r2SCAN run on tetragonal MoPt₄ (I4/m, No. 87) finished: lowest optical phonon at the zone centre (negative if imaginary) = 112.8 cm⁻¹
PBEsol run on Ru5Ni (P-6m2), +3.6% uniaxial strain along [1-100] (remark: without LO-TO splitting) finished: highest zone-center phonon = 276 cm-1
HSEsol run on trigonal In₄N₂PSb (P3m1, No. 156), (0001) biaxial strain, ε = -1% finished: volume = 21.0 Å³/atom
r2SCAN run on monoclinic Pb₂SnZnTe₄ (Pm, No. 6) finished: mean distance from the Te site to its first shell of neighbours = 2.912 Å
r2SCAN run on trigonal SrRu₂O₆ (P3̄1m, No. 162) finished: lattice constant a = 5.258 Å, lattice constant c = 5.107 Å, density = 5.239 g/cm³, mean distance to the nearest neighbour = 1.996 Å, mean distance from Ru to its 6 nearest neighbours = 1.929 Å [measured: a = 5.206, c = 5.235 Å (295 K, powder diffraction)]
HSE03 run on trigonal Rh₂In₃ (P3̄m1, No. 164) (remark: without LO-TO splitting) finished: highest zone-center phonon = 194 cm-1
PBEsol run on trigonal SrZrF₆ (P312, No. 149) finished: bulk modulus = 19 GPa
HSE06 run on L10 MnPd, +2% [001] uniaxial strain finished: volume = 15.6 Å³/atom [measured: unstrained MnPd (P4/mmm): volume 14.84 Å³/atom (diffraction)]
HSE06+D3 run on triclinic SO₂ (P1, No. 1), at p = 2 GPa (remark: without LO-TO splitting) finished: highest zone-center phonon = 1336 cm-1 [measured: SO2 (Aea2) at ambient pressure: highest zone-centre phonon 1322 cm⁻¹ (infrared absorption)]
Stillinger-Weber (force field) run on orthorhombic Zn₆SeSTe₄ (I222, No. 23), (010) biaxial strain, ε = -1.6% (remark: doubtful: it relaxed to a cell whose proportions differ from the given one's by over 8%) finished: lowest optical phonon at the zone centre (negative if imaginary) = 47.93 cm⁻¹
SCAN run on Sr4CdCuP2As2 (Pm) finished: density of states within about 0.2 eV of the Fermi level = 0.380 states/eV per atom
optB88-vdW run on tetragonal Nb₃Ta₄Mo (P4/mmm, No. 123) finished: volume = 17.8 Å³/atom
N12-SX run on orthorhombic CoSn₄ (Ccce, No. 68) finished: theoretical band gap = 0.00 eV
WC run on trigonal Sc₂C (P3̄m1, No. 164), (0001) biaxial strain, ε = +0.5% finished: lowest optical phonon at the zone centre (negative if imaginary) = 209.3 cm⁻¹
SG4 run on HfMoN (P4/nmm) finished: density of states within about 0.2 eV of the Fermi level = 0.400 states/eV per atom, shear modulus (Hill average) = 159.2 GPa, Young's modulus (Hill average) = 401.0 GPa, elastic constant C11 = 507.0 GPa, elastic constant C12 = 164.3 GPa, elastic constant C13 = 159.5 GPa
MACE-MPA-0 (machine-learned potential) run on LaPdPt4 (Cmmm), on the lattice of LaPdNi4 (remark: without LO-TO splitting) finished: highest zone-center phonon = 349 cm-1